## cubic IrSbTe (space group #198)
GW (G0W0 from r²SCAN) results
computed smallest valence-to-conduction band separation at the same k-point: 1.56 eV
quasi-particle pole strength at the valence band top: 0.79
quasiparticle residue at the bottom of the conduction band: 0.80
computed band-gap energy (incl. SOC): 1.09 eV
computed direct gap Eg,dir with spin-orbit coupling included: 1.49 eV

## orthorhombic Sr2CdAsP (space group #36)
HSE06 results
computed smallest valence-to-conduction band separation at the same k-point: 1.39 eV
computed band-gap energy (incl. SOC): 1.37 eV

## monoclinic InTa3(PO4)6 (space group #7)
HSE06 results
computed smallest valence-to-conduction band separation at the same k-point: 5.52 eV
computed band-gap energy (incl. SOC): 5.39 eV
computed direct gap Eg,dir with spin-orbit coupling included: 5.44 eV

## monoclinic Rb3Mg2NpS6 (space group #12)
r²SCAN+rVV10 results
computed smallest valence-to-conduction band separation at the same k-point: 0.97 eV
computed band-gap energy (incl. SOC): 0.83 eV

## Ba2NpN3 (space group Cmme)
HSE06 results
computed smallest valence-to-conduction band separation at the same k-point: 0.67 eV

## orthorhombic Ba2ZnSnSe5 (space group #36)
HSE06 results
computed smallest valence-to-conduction band separation at the same k-point: 0.70 eV
computed band-gap energy (incl. SOC): 0.64 eV
computed direct gap Eg,dir with spin-orbit coupling included: 0.64 eV

## cubic LiTaCoGa (space group #216)
HSE06 results
computed smallest valence-to-conduction band separation at the same k-point: 2.01 eV
computed band-gap energy (incl. SOC): 1.43 eV
computed direct gap Eg,dir with spin-orbit coupling included: 1.86 eV

## trigonal CsCdRhBr6 (space group #149)
HSE06 results
computed smallest valence-to-conduction band separation at the same k-point: 3.21 eV
computed band-gap energy (incl. SOC): 3.15 eV

## LaScO3 (space group I4/mcm)
HSE06 results
computed smallest valence-to-conduction band separation at the same k-point: 4.69 eV
computed band-gap energy (incl. SOC): 4.68 eV
expt.: LaScO3 (Pnma): band gap = 6.0 eV (onset of optical conductivity)

## orthorhombic V(SO4)F3 (space group #60)
HSE06 results
computed smallest valence-to-conduction band separation at the same k-point: 2.02 eV
computed band-gap energy (incl. SOC): 1.97 eV

## monoclinic KMgMnCl6 (space group #15)
HSE06 results
computed smallest valence-to-conduction band separation at the same k-point: 1.85 eV

## NaGdMgWO6 (space group P21)
HSE06 results
computed smallest valence-to-conduction band separation at the same k-point: 5.08 eV
computed band-gap energy (incl. SOC): 4.91 eV

## rhombohedral TlPbSeCl (space group #160)
HSE06 results
computed smallest valence-to-conduction band separation at the same k-point: 1.42 eV
computed band-gap energy (incl. SOC): 1.05 eV
computed direct gap Eg,dir with spin-orbit coupling included: 1.05 eV

## triclinic CrO(PO4) (space group #2)
HSE06 results
computed smallest valence-to-conduction band separation at the same k-point: 3.44 eV

## tetragonal Mg2Cd3TeS4 (space group #119)
GW (G0W0 from r²SCAN) results
computed smallest valence-to-conduction band separation at the same k-point: 2.35 eV
quasi-particle pole strength at the valence band top: 0.79
quasiparticle residue at the bottom of the conduction band: 0.81
computed band-gap energy (incl. SOC): 2.14 eV
computed direct gap Eg,dir with spin-orbit coupling included: 2.14 eV

## orthorhombic MgCuH3 (space group #40)
HSE06 results
computed smallest valence-to-conduction band separation at the same k-point: 3.16 eV
computed band-gap energy (incl. SOC): 2.10 eV

## trigonal Ba2Ti2F11 (space group #154)
HSE06 results
computed smallest valence-to-conduction band separation at the same k-point: 0.49 eV

## orthorhombic ZnPd2PtO6 (space group #65)
HSE06 results
computed smallest valence-to-conduction band separation at the same k-point: 0.23 eV
computed band-gap energy (incl. SOC): 0.06 eV
computed direct gap Eg,dir with spin-orbit coupling included: 0.06 eV

## orthorhombic CH4O2N2 (space group #19)
HSE06 results
computed smallest valence-to-conduction band separation at the same k-point: 7.24 eV
computed band-gap energy (incl. SOC): 7.24 eV

## RbSc5Se8 (space group C2/m)
HSE06 results
computed smallest valence-to-conduction band separation at the same k-point: 2.05 eV
computed band-gap energy (incl. SOC): 1.75 eV
computed direct gap Eg,dir with spin-orbit coupling included: 1.93 eV

## orthorhombic AgNiF4 (space group #65)
HSE06 results
computed smallest valence-to-conduction band separation at the same k-point: 1.38 eV

## rhombohedral LuNb3(PO4)6 (space group #146)
HSE06 results
computed smallest valence-to-conduction band separation at the same k-point: 4.60 eV
computed band-gap energy (incl. SOC): 4.57 eV
computed direct gap Eg,dir with spin-orbit coupling included: 4.57 eV

## orthorhombic dicalcium plumbide (space group #62)
r2SCAN results
computed smallest valence-to-conduction band separation at the same k-point: 0.31 eV
computed band-gap energy (incl. SOC): 0.19 eV
expt.: band gap = 0.46 eV (PbCl2 type)

## trigonal calcium bromide chloride (space group #156)
r²SCAN+rVV10 results
computed smallest valence-to-conduction band separation at the same k-point: 5.67 eV

## monoclinic CsBaNbS4 (space group #11)
HSE06 results
computed smallest valence-to-conduction band separation at the same k-point: 3.31 eV
computed band-gap energy (incl. SOC): 3.23 eV

## NbVO5 (space group P21/c)
HSE06 results
computed smallest valence-to-conduction band separation at the same k-point: 3.39 eV
computed band-gap energy (incl. SOC): 3.39 eV

## TlMgF5 (space group C2/c)
HSE06 results
computed smallest valence-to-conduction band separation at the same k-point: 5.26 eV
computed band-gap energy (incl. SOC): 5.23 eV
computed direct gap Eg,dir with spin-orbit coupling included: 5.25 eV

## clinopyroxene NaGe2VO6
HSE06 results
computed smallest valence-to-conduction band separation at the same k-point: 3.36 eV

## orthorhombic calcium dioxide (space group #33)
HSE06 results
computed smallest valence-to-conduction band separation at the same k-point: 5.85 eV
computed band-gap energy (incl. SOC): 5.82 eV

## orthorhombic Na2Ba4W2O11 (space group #38)
HSE06 results
computed smallest valence-to-conduction band separation at the same k-point: 4.88 eV
computed band-gap energy (incl. SOC): 4.81 eV
computed direct gap Eg,dir with spin-orbit coupling included: 4.85 eV

## ErSb2O4Cl (space group P4/mmm)
HSE06 results
remark: 4f levels left out
computed smallest valence-to-conduction band separation at the same k-point: 2.46 eV
computed band-gap energy (incl. SOC): 1.73 eV
computed direct gap Eg,dir with spin-orbit coupling included: 2.44 eV

## CoSbAs (space group P21/c)
HSE06 results
computed smallest valence-to-conduction band separation at the same k-point: 0.68 eV
computed band-gap energy (incl. SOC): 0.11 eV
computed direct gap Eg,dir with spin-orbit coupling included: 0.68 eV